First-principles data

[r2SCAN meta-GGA] SbO2 in I41/amd, on the lattice of BiO2: computed band gap = 0.0 eV [lab value: unstrained SbO2 (Pna21): band gap 3.26 eV (powder, UV-vis absorption at room temperature)]
[HISS+SOC] HgSbP in R3m, on the lattice of HgAsP (remark: doubtful: it relaxed to a cell whose proportions differ from the given one's by over 8%): computed band gap = 0.6 eV
[r2SCAN-L] Hg5Zn2Se3Te4 in R3m, on the lattice of Cd5Zn2Se3Te4: computed band gap = 0.0 eV
[HSE06 hybrid DFT] Rh2NiAl4 in R-3m, no. 166, -4.5% biaxial strain in the (0001) plane, other dimensions held: computed band gap = 0.0 eV
[HSE06 hybrid DFT] BaScGeF in P4/nmm, no. 129: computed band gap = 1.4 eV
[r2SCAN+rVV10] NbMn2Ga in Fm-3m, no. 225: computed band gap = 0.0 eV
[SCAN0] C10H18Br2N4S2Sn in P-1, no. 2, at 1.5 GPa: computed band gap = 5.5 eV
[PBEsol+DMFT] Co6RuNi in Pmm2, no. 25: computed band gap = 0.0 eV
[r2SCAN meta-GGA] Pb2Cd2S3Te in P4mm, no. 99: computed band gap = 0.3 eV
[HSE06 hybrid DFT] Ga2AlN2As in P3m1, no. 156: computed band gap = 0.0 eV
[HSE06 hybrid DFT] LiY2OsO6 in P21/c, no. 14: computed band gap = 2.1 eV
[DFT (PBEsol)] Li2RaPbSe4 in I-42m: computed band gap = 0.6 eV
[r2SCAN meta-GGA] PdGa2F5 in P4/mmm: computed band gap = 0.0 eV
[GW (G0W0@r2SCAN)] HgI in I4/mmm, -3% biaxial strain in the (001) plane: computed band gap = 2.6 eV [lab value: HgI (I4/mmm): band gap 2.37 eV (at 300 K, by optical absorption, on a single crystal)]
[optB88-vdW] BaAg2MnS4 in I222, no. 23, +2.25% shear strain between [001] and [100]: computed band gap = 0.0 eV
[DSH] Rb3NbTe4 in I-43m: computed band gap = 2.5 eV